First-principles data

Fe2O3 (space group C2/m); HSE06; highest magnetic moment on any atom: 3.96 μB; J_s: 0.00 T; ferromagnetic stabilization energy relative to the lowest competing magnetic order: -245 meV per magnetic atom; vs experimental value: Fe2O3 (hematite, R-3c): ordered moment = 4.9 μB (for Fe, bulk); Fe2O3 (spinel, Fd-3m): saturation magnetisation = 0.524 T (cation-deficient spinel, varies with heat treatment and atmosphere)
MnCuAsS (space group Cmcm); r²SCAN; highest magnetic moment on any atom: 3.99 μB; J_s: 0.00 T; ferromagnetic stabilization energy relative to the lowest competing magnetic order: -105 meV per magnetic atom
FeCsSe₂ (space group C2, no. 5); r²SCAN; highest magnetic moment on any atom: 3.51 μB; J_s: 0.00 T; ferromagnetic stabilization energy relative to the lowest competing magnetic order: -379 meV per magnetic atom
Li2Mn9O16 (space group P-4); r²SCAN+U; highest magnetic moment on any atom: 3.96 μB; J_s: 0.69 T; ferromagnetic stabilization energy relative to the lowest competing magnetic order: -9 meV per magnetic atom
CuMn₂RbAs₂ (space group P4/nmm, no. 129); r²SCAN; highest magnetic moment on any atom: 4.01 μB; J_s: 0.00 T; ferromagnetic stabilization energy relative to the lowest competing magnetic order: -366 meV per magnetic atom
IrNaRbO₄ (space group P1̄, no. 2); r²SCAN; highest magnetic moment on any atom: 0.91 μB; J_s: 0.00 T; ferromagnetic stabilization energy relative to the lowest competing magnetic order: -155 meV per magnetic atom
NaOs2O6 (space group Fm-3m); r²SCAN; highest magnetic moment on any atom: 0.53 μB; J_s: 0.00 T; magnitude of the spin polarisation of the Fermi-level density of states: 0.0 %; ferromagnetic stabilization energy relative to the lowest competing magnetic order: -29 meV per magnetic atom
Eu2SiN3H (space group Immm); r²SCAN; highest magnetic moment on any atom: 6.23 μB; J_s: 1.74 T; magnitude of the spin polarisation of the Fermi-level density of states: 100 %; ferromagnetic stabilization energy relative to the lowest competing magnetic order: 26 meV per magnetic atom
PdZnCs₂Cl₆ (space group Fm3̄m, no. 225); r²SCAN; highest magnetic moment on any atom: 1.15 μB; J_s: 0.00 T; ferromagnetic stabilization energy relative to the lowest competing magnetic order: -114 meV per magnetic atom
CoSr₂O₂Br₂ (space group I4/mmm, no. 139); r²SCAN+U+rVV10; highest magnetic moment on any atom: 2.48 μB; J_s: 0.00 T; ferromagnetic stabilization energy relative to the lowest competing magnetic order: -96 meV per magnetic atom
Y₂GdH₅ (space group I4̄m2, no. 119); r²SCAN; highest magnetic moment on any atom: 6.92 μB; J_s: 0.00 T; magnitude of the spin polarisation of the Fermi-level density of states: 0.0 %; ferromagnetic stabilization energy relative to the lowest competing magnetic order: -70 meV per magnetic atom
BaCoSe2 (space group C2/c); r²SCAN+rVV10; highest magnetic moment on any atom: 2.16 μB; J_s: 0.00 T; ferromagnetic stabilization energy relative to the lowest competing magnetic order: -125 meV per magnetic atom
Rh₂MnNb (space group Fm3̄m, no. 225); r²SCAN; highest magnetic moment on any atom: 4.04 μB; J_s: 0.99 T; magnitude of the spin polarisation of the Fermi-level density of states: 8 %; ferromagnetic stabilization energy relative to the lowest competing magnetic order: 49 meV per magnetic atom
CoCu₂Ba₂O₂S₂ (space group I4/mmm, no. 139); r²SCAN; highest magnetic moment on any atom: 2.38 μB; J_s: 0.00 T; vs experimental value: ordered moment = 4.45 μB (for Co, powder neutron diffraction)
Rh₄Co₃Li (space group Im3̄m, no. 229); r²SCAN; highest magnetic moment on any atom: 2.36 μB; J_s: 1.23 T; magnitude of the spin polarisation of the Fermi-level density of states: 66 %; ferromagnetic stabilization energy relative to the lowest competing magnetic order: 208 meV per magnetic atom
Cs4NiFe3O8 (space group P-4); r²SCAN; highest magnetic moment on any atom: 3.47 μB; J_s: 0.08 T
LaIr2Sb2 (space group P4/nmm); r²SCAN; highest magnetic moment on any atom: 0.35 μB; J_s: 0.04 T; magnitude of the spin polarisation of the Fermi-level density of states: 13 %; ferromagnetic stabilization energy relative to the lowest competing magnetic order: 0.0 meV per magnetic atom
KCrO2 (space group I-42d); r²SCAN; highest magnetic moment on any atom: 2.33 μB; J_s: 0.58 T; magnitude of the spin polarisation of the Fermi-level density of states: 100 %; ferromagnetic stabilization energy relative to the lowest competing magnetic order: 39.5 meV per magnetic atom
Fe₇Re₄Ti₂ (space group R3̄m, no. 166); LDA (remark: the magnetic order is undecided); highest magnetic moment on any atom: 0.60 μB; J_s: 0.28 T; magnitude of the spin polarisation of the Fermi-level density of states: 43 %; ferromagnetic stabilization energy relative to the lowest competing magnetic order: 3 meV per magnetic atom
manganic fluoride (space group P6/m, no. 175); r²SCAN+U; highest magnetic moment on any atom: 3.31 μB; J_s: 0.75 T; ferromagnetic stabilization energy relative to the lowest competing magnetic order: 12.6 meV per magnetic atom; vs experimental value: MnF3 (monoclinic, C2/c): ordered moment = 4 μB (for Mn, neutron diffraction)
CsRu2O5F (space group Imma); r²SCAN; highest magnetic moment on any atom: 1.23 μB; J_s: 0.00 T; magnitude of the spin polarisation of the Fermi-level density of states: 47 %
CoCuLa₂O₆ (space group R3̄, no. 148); r²SCAN+rVV10; highest magnetic moment on any atom: 0.83 μB; J_s: 0.21 T; ferromagnetic stabilization energy relative to the lowest competing magnetic order: 46 meV per magnetic atom
Co₈LaSi₅ (space group I4/mcm, no. 140); r²SCAN; highest magnetic moment on any atom: 1.63 μB; J_s: 0.60 T; magnitude of the spin polarisation of the Fermi-level density of states: 70 %
AlAgRbF₆ (space group Imma, no. 74); r²SCAN; highest magnetic moment on any atom: 0.53 μB; J_s: 0.00 T; ferromagnetic stabilization energy relative to the lowest competing magnetic order: -133 meV per magnetic atom